Calculated properties

| formula | space group | system | method | remark | result | observed |
|---|---|---|---|---|---|---|
| UFeGa5 | #123 | - | PET-OMat-S (machine-learned potential) | - | E_form -0.27 eV per atom | - |
| Pd6PbSb | #12 | C2/m order | MACE-MPA-0 (machine-learned potential) | - | Hill-averaged shear modulus GH 39.73 GPa; aggregate Young's modulus Y (VRH) 108.7 GPa; highest zone-center phonon frequency of the computed cell 170.6 cm^-1; total-energy difference E − E(ordered P4/mmm) -1.773 meV atom⁻¹; isotropic Poisson ratio (VRH) 0.368; longitudinal sound velocity vl (polycrystalline) 4.041 km/s | - |
| aluminum tetraoxycarbide | #36 | -0.5% uniaxial strain along [100] | v2-sregTM | - | theoretical energy band gap 3.89 eV | - |
| nickel thiophosphate | #12 | +2% uniaxial strain along [100] | LDA | - | theoretical energy band gap 0.21 eV | NiPS3 (C2/m): optical gap = 1.8 eV (roughly, the onset of absorption above weak d–d peaks, between 10 and 400 K, by spectroscopic ellipsometry, on a single crystal) |
| Pd2Pt6In | #44 | - | vdW-DF-cx | - | theoretical energy band gap 0.00 eV | - |
| potassium hexafluorobismuthate | #148 | - | N12 | - | Hill-averaged shear modulus GH 6.00 GPa; aggregate Young's modulus Y (VRH) 15.65 GPa; second-order elastic constant C11 25.90 GPa; second-order elastic constant C12 12.83 GPa; second-order elastic constant C13 6.16 GPa | - |
| C22H12N2O2S | #2 | at 1.5 GPa | rVV10 | - | cell volume per atom 9.2 A^3/atom | C22H12N2O2S (P-1) at ambient pressure: volume = 10.21 Å³/atom (173 K, diffraction) |
| CaMgTi4O10 | #38 | - | PBEsol+DMFT | - | largest long-lived d-shell local moment in the paramagnetic state 0.000 Bohr magnetons; maximum equal-time d-shell moment 1.203 Bohr magnetons | - |
| TaZrSe2 | P63/mmc | - | PBEsol | - | theoretical energy band gap 0.00 eV | - |
| TlPbBr3 | #167 | - | N12-SX | - | theoretical energy band gap 3.14 eV | - |
| Zr2Co2Cu | #71 | - | PBEsol | - | E_form -0.31 eV per atom | - |
| Cu7Sn3 | #12 | +3% uniaxial strain along [001], other dimensions held | LDA | - | DOS within ~0.2 eV of EF 0.312 states/eV per atom | - |
| Ag3AuHg2O8 | #2 | - | PBEsol | - | hole effective mass (harmonic mean over directions) 2.677 mₑ | - |
| TiNb2Ga3 | #65 | - | MACE-MPA-0 (machine-learned potential) | - | cell volume per atom 16.2 A^3/atom | - |
| RbMnC3N3 | Fm-3m | - | SevenNet-0 (machine-learned potential) | - | minimum optical phonon frequency ω_min at the Γ point (imaginary modes negative) 24.26 cm^-1 | - |
| Fe2CoPt | #139 | - | PET-OMat-S (machine-learned potential) | without LO-TO splitting | highest Γ-point phonon frequency 241 cm^-1 | - |
| copper zinc tin sulfide | #39 | - | r2SCAN | - | cell volume per atom 20.0 A^3/atom | Cu2ZnSnS4 (I-4): volume = 20.02 Å³/atom (293 K, diffraction) |
| Nb2Re2S7Te | #6 | - | rVV10 | - | bulk modulus K 53 GPa | - |
| Ti2Rh2ZnGa | #12 | - | r2SCAN | - | cell volume per atom 15.0 A^3/atom | - |
| Si2H8NO2P | #14 | - | r2SCAN+D3(BJ)-ATM | without LO-TO splitting | highest Γ-point phonon frequency 3108 cm^-1 | - |
| Zn4SSeTe2 | P-4m2 | - | r2SCAN | doubtful: it includes the strain energy of another functional's geometry | E_form -0.70 eV per atom | - |
| V2Ti2O7 | #227 | - | LDA | - | theoretical energy band gap 0.00 eV | - |
| MgTiHgGa | Pmmm | - | rMS-RPBEl | - | DOS within ~0.2 eV of EF 0.481 states/eV per atom; ⟨vF⟩ 4.345 10⁵ m/s | - |
| Rb2AgTlF6 | #12 | +1% uniaxial strain along [100] | PBEsol | - | strain energy per atom 0.107 meV atom⁻¹; uniaxial tensile stress (negative in compression) 0.274 GPa | - |
| Ag2ZnSiS2Te2 | #5 | - | PBEsol | - | threshold energy for strong absorption (10 per micrometer) 2.021 eV; optical reflectance for 589 nm light 32.92 %; n(589 nm) 3.592; extinction coefficient at 589 nm 0.575; n(193 nm) 1.744; extinction coefficient at 193 nm 2.165 | - |
| C10H6I6N2O2 | #2 | - | HSE06+D3(BJ) | doubtful | average electron effective mass 3.71 mₑ | - |
| ZrNb3Se8 | #166 | +1.2% biaxial strain in the (0001) plane | HSE06 | - | DOS within ~0.4 eV of EF 0.378 states/eV per atom | - |
| La4SbP2S | #10 | - | PBEsol | - | DOS within ~0.2 eV of EF 0.310 states/eV per atom; Hill-averaged shear modulus GH 41.93 GPa; aggregate Young's modulus Y (VRH) 105.8 GPa; isotropic Poisson ratio (VRH) 0.261; longitudinal sound velocity vl (polycrystalline) 4.753 km/s; S-wave velocity of the polycrystalline material 2.702 km/s | - |
| FeN3O3Br | #186 | at 1 GPa | HSE06+D3 | doubtful | hole effective mass (harmonic mean over directions) 3.765 mₑ | - |
| silver indium telluride | #33 | - | HLE17 | - | threshold energy for strong absorption (10 per micrometer) 1.872 eV; optical reflectance for 589 nm light 30.16 %; n(589 nm) 3.163; extinction coefficient at 589 nm 0.886; n(193 nm) 1.600; extinction coefficient at 193 nm 1.954 | AgInTe2 (chalcopyrite, I-42d): refractive index = 3.4 |
| LaPd4Ga | Cmmm | - | PBEsol | - | E_form -0.80 eV per atom | - |
| ZnCu2SiTe3S | #7 | - | PBEsol | - | E_form -0.22 eV per atom | - |